Formula, Space group, expt., Method, Remark, Formation energy [eV per atom]
LiAgIn4Se6I2, P1, -, r²SCAN, doubtful: it includes the strain energy of another functional's geometry, -0.76
tetragonal CrV7, I4/mmm, -, PET-OMat-S (machine-learned potential), -, -0.01
rhombohedral CuPd6Ba2P, R-3m, -, LDA, doubtful: it includes the strain energy of another functional's geometry, -0.48
orthorhombic PtCaGe, Imm2, -, r²SCAN+rVV10, doubtful: it includes the strain energy of another functional's geometry, -0.97
tetragonal Hg4CdS2Se3, I-4m2, -, r²SCAN, -, -0.34
tetragonal Sn2Si3C2Ge3, I-4m2, -, MACE-MPA-0 (machine-learned potential), doubtful: it relaxed to a cell whose proportions differ from the given one's by over 8%, 0.30
tetragonal LaCaSe2, I41/amd, -, LDA, doubtful: it includes the strain energy of another functional's geometry, -2.02
trigonal NiAl8MoTiTa, P3m1, -, r²SCAN, -, -0.32
monoclinic Sn6AsTe3S2, C2/m, -, PBEsol, -, -0.29
monoclinic MoWSSe3, P2/m, -, MACE-MPA-0+D3(BJ) (machine-learned potential), -, -0.72
tetragonal Ag2ScO4, I41/a, -, r²SCAN, -, -1.41
orthorhombic PtNbGe, Pnma, -, PBEsol, -, -0.60
monoclinic BiNi2SbAs2, P21, -, MS-PBEl, doubtful: it includes the strain energy of another functional's geometry, -0.17
γ-caesium lead triiodide, Pnma, formation enthalpy = -538.9 kJ/mol (solution calorimetry in DMSO), r²SCAN, -, -1.35
trigonal Ga3Co2, P-3m1, -, HSE06, -, 0.00
tetragonal Na4OI2, I4/mmm, -, r²SCAN+D4, -, -1.56
Y2Cu3Al2, C2/m, -, GAM, -, -0.17
hexagonal Al3CuNiPdHf3, P-6, -, BEEF-vdW, -, -0.56
tetragonal Ni2PtRh, I-4m2, -, MACE-MPA-0 (machine-learned potential), -, -0.03
orthorhombic Sn2Sr3BaO8, Amm2, -, HSE06, -, -2.46
monoclinic CuZnSc8Se2S4, C2/m, -, MACE-MPA-0 (machine-learned potential), -, -1.38
hexagonal Co3VZr2, P63/mmc, -, PBEsol, -, -0.36
FeRhAl2, P4/mmm, -, PBEsol, -, -0.74
Co7Pd4Ni3, P3m1, -, PET-OMat-S (machine-learned potential), -, 0.07